DFT results

| crystal | space group | case | measured | method | remark | result |
|---|---|---|---|---|---|---|
| TaBS | R-3m | - | - | r2SCAN | doubtful: it includes the strain energy of another functional's geometry | heat of formation -1.01 eV/atom |
| Fe3CoB2 | Fmm2 | - | - | HSEsol | - | magnetic moment per atom 1.60 Bohr magnetons per atom |
| TaTi2Mo3Al2 | C2 | - | - | SevenNet-l3i5 (machine-learned potential) | without LO-TO splitting | highest optical phonon frequency at Γ 350 cm⁻¹ |
| Pd2PtCu | P4/mmm | in the unit cell of Pd2PtAu | - | PBEsol+SOC | - | lowest zone-centre optic mode frequency (negative when imaginary) 82.29 cm⁻¹ |
| BaSr4N2O2 | C2/m | - | - | r2SCAN+D3(BJ) | doubtful | average high-frequency dielectric constant 5.437; n_avg (long-wavelength limit, mean over directions) 2.332 |
| In3GaNAs3 | Cm | - | - | PBEsol | - | electronic density of states near the Fermi level (within about 0.4 eV) 0.150 states/eV per atom; maximum phonon frequency at Γ (simulation cell) 487.6 cm⁻¹ |
| Na2AgAuF4 | Pm | - | - | PET-MAD-S 1.6 (machine-learned potential) | doubtful: the cell and its end members may not have kept one structure | E_mix (ref. NaAgF2 and NaAuF2, both P21/m) 17.89 meV/atom |
| Hf3ZrN2S2 | P3m1 | in the unit cell of Hf3ZrC2S2 | - | HISS | - | calculated bandgap energy 0.00 eV |
| Sc6Co2Ni3Pt | I4mm | - | - | r2SCAN | doubtful | vt (polycrystal) 2.982 km s⁻¹; Debye temperature derived from elastic moduli 392.8 K |
| MgCu2SiS4 | I-42m | ε_biax = +2.25% in the (001) plane, all other strains zero | unstrained MgCu2SiS4 (Pmn21): band gap = 3.2 eV (powder, UV/Vis/NIR diffuse reflectance) | ωB97X | - | calculated bandgap energy 7.51 eV |
| LaYCo | Immm | +1.6% uniaxial strain along [100] | - | r2SCAN | - | electronic density of states near the Fermi level (within about 0.2 eV) 0.856 states/eV per atom; strain energy 1.636 meV/atom; uniaxial stress (tension positive) 1.092 GPa |
| MoSiGe | P3_212 | (0001) in-plane biaxial strain of -0.75% | - | HSE06 | - | cell parameter a 4.639 Å; lattice constant c 6.682 Å; ρ_calc 7.866 g cm⁻³; ⟨dNN⟩ 2.594 Å; distance from silicon to the closest atom in its first coordination shell 2.593 Å; first-shell Si bond distance (max.) 2.690 Å |
| Cs2AgIrCl6 | P-3m1 | - | - | PBEsol | - | lowest zone-centre optic mode frequency (negative when imaginary) 41.84 cm⁻¹; average high-frequency dielectric constant 3.293; n_avg (long-wavelength limit, mean over directions) 1.815; double refraction (ne − no) 0.110 |
| strontium disilicide | R-3m | - | SrSi2 (SrSi2 type, P4332): band gap = 0.04 eV (thermal gap from carrier density at 180-300 K, Hall carrier density) | OFR2 | - | calculated bandgap energy 0.00 eV |
| TlInSeCl6 | I-4 | in the unit cell of TlInSeBr6 | - | evGW0@PBEsol | - | calculated bandgap energy 4.45 eV |
| Li2CsCl3 | Immm | in the unit cell of Li2TlCl3 | - | HSE06 | - | ⟨dNN⟩ 2.537 Å; average Cs-site bond length (8 nearest neighbors) 3.403 Å |